First-principles data

- CoCuAl2 in #123: DFT (PBEsol) cell volume per atom 12.1 A^3/atom
- Hf6AlSiC4 in P-6m2: PET-MAD-S 1.6 (machine-learned potential) (remark: without LO-TO splitting) highest phonon wavenumber at q = 0 (without LO–TO splitting) 611 cm-1
- Al3B3N5As in #38: DFT (r2SCAN) E_form -0.40 eV per atom
- Pd2PtNiGe2 in #187: PET-OMat-S (machine-learned potential) K0 161 GPa
- LaHf3Bi5 in #189, at 3 GPa: RPBE D(E) averaged from about 0.2 eV below to about 0.2 eV above EF 0.490 states/eV per atom
- HfRhGe in #189, -3% (10-10) biaxial strain: DFT (r2SCAN) cell volume per atom 15.8 A^3/atom
- CsLiTeO4 in #82: DFT (r2SCAN) cell volume per atom 20.4 A^3/atom
- Cs2Ag2SiGeO6 in #5: DFT (PBEsol) average electron effective mass 0.42 m_e
- potassium niobate (KNbO3) in #99, under uniaxial strain of -0.75% in the [110] direction: DFT (LDA) calculated energy band gap 1.55 eV
- selenium (Se) in #221: DFT (PBE) theoretical density 5.778 g/cm³, mean nearest-neighbour (NN) spacing 2.831 Å, lattice parameter a 2.831 Å, average distance from the Se site to its 6 nearest neighbors 2.831 Å; vs experiment: a = 2.97 Å (α'-Se cubic); Se (grey, P3121): density = 4810 kg/m³
- ZrSSe, nanosheet: DFT (PBEsol) (remark: doubtful) CBM depth below vacuum 5.67 eV
- BaNiOSe in #63: PET-OMat-S (machine-learned potential) polycrystalline shear modulus in the Voigt-Reuss-Hill approximation 27.44 GPa, polycrystalline Young's modulus (Hill) 68.89 GPa
- ScAlN2 in P4/mmm: SevenNet-l3i5 (machine-learned potential) K0 218 GPa
- Pb2TiSnO6 in P4mm, -3.6% uniaxial strain along [001]: DFT (LDA) cell volume per atom 12.6 A^3/atom
- Zn3P2 in Ia-3, +2% biaxial strain in the (001) plane: PET-MAD-S 1.6+D3(BJ) (machine-learned potential) cell volume per atom 18.2 A^3/atom; vs experiment: unstrained Zn3P2 (P42/nmc): volume = 18.59 Å³/atom (diffraction)
- TlInSb2 in P4/mmm: DFT (PBEsol) cell volume per atom 27.7 A^3/atom
- CuAlCr4S8 in F-43m, +1.5% biaxial strain in the (001) plane: DFT (PBEsol) maximum local spin moment 3.064 Bohr magnetons; vs experiment: unstrained CuAlCr4S8 (F-43m): ordered moment = 2.2 μB (for Cr, 2 K, powder neutron diffraction)
- RhAl3 in #221: PET-MAD-S 1.6 (machine-learned potential) longitudinal sound speed in the polycrystalline material 6.347 km s⁻¹, polycrystalline transverse sound velocity 3.436 km s⁻¹, Debye temperature from elastic constants 473.4 K
- TaNbCN in #156, +2.4% strain along [0001], no Poisson relaxation: PW91 D(E) averaged from about 0.2 eV below to about 0.2 eV above EF 0.541 states/eV per atom, average electron speed at the Fermi level 3.613 10⁵ m/s
- PbSiCSn in #160, at 1.5 GPa: rev-vdW-DF2 D(E) averaged from about 0.2 eV below to about 0.2 eV above EF 0.292 states/eV per atom
- HfMo2VO8 in #115: optB88-vdW calculated energy band gap 0.00 eV
- Cd6SeTe5 in #8, using the Hg6SeTe5 cell parameters: PBE+D3 calculated energy band gap 0.59 eV
- PbSi2Ge3 in #8, +2.25% (100) biaxial strain: DFT (r2SCAN) cell volume per atom 25.0 A^3/atom
- InGaScAs3 in #156: SevenNet-0 (machine-learned potential) polycrystalline shear modulus in the Voigt-Reuss-Hill approximation 16.03 GPa, polycrystalline Young's modulus (Hill) 43.45 GPa, C11 70.59 GPa, C12 40.03 GPa, C13 35.75 GPa, C33 85.93 GPa